Compound & Symmetry & Case & Functional & Computed energy gap [eV] & experimental value \\
\hline
Xe & No. 194 & - & HSE06+D3 & 7.38 & Xe (solid): band gap 9.3 eV (direct) \\
YGaN2 & R-3m & - & GW (G0W0@HSE06) & 2.42 & - \\
V$_{4}$C$_{2}$SnPb & No. 187 & - & HSE06 & 0.00 & - \\
tungsten vanadium oxide (WV$_{3}$O$_{8}$) & No. 65 & +1% biaxial strain parallel to (001) & r2SCAN & 0.00 & - \\
CrTi$_{4}$C$_{2}$N$_{3}$ & No. 160 & - & vdW-DF-C09 & 0.00 & - \\
palladium niobium sulfide (PdNb$_{2}$S$_{6}$) & No. 12 & -1% uniaxial strain parallel to [010] & r²SCAN+rVV10 & 0.00 & - \\
TiWS$_{2}$Se$_{2}$ & No. 187 & +2.4% biaxial strain parallel to (0001) & optB88-vdW & 0.00 & - \\
TiIr2 & Cmcm & - & MS1 & 0.00 & - \\
HfSnPt2S8 & P2/m & - & HSE06 & 0.49 & - \\
strontium zirconium tin oxide (Sr$_{2}$ZrSnO$_{6}$) & No. 12 & in the Sr$_{2}$ZrTiO$_{6}$ lattice & optB88-vdW & 4.50 & - \\
Hf2CN & P4/nmm & - & HSE06 & 0.00 & - \\
CuCNS & P63mc & -2.4% uniaxial strain along [1-100] & GW (G0W0@PBE) & 3.12 & unstrained CuCNS (P63mc): band gap 3.6 eV \\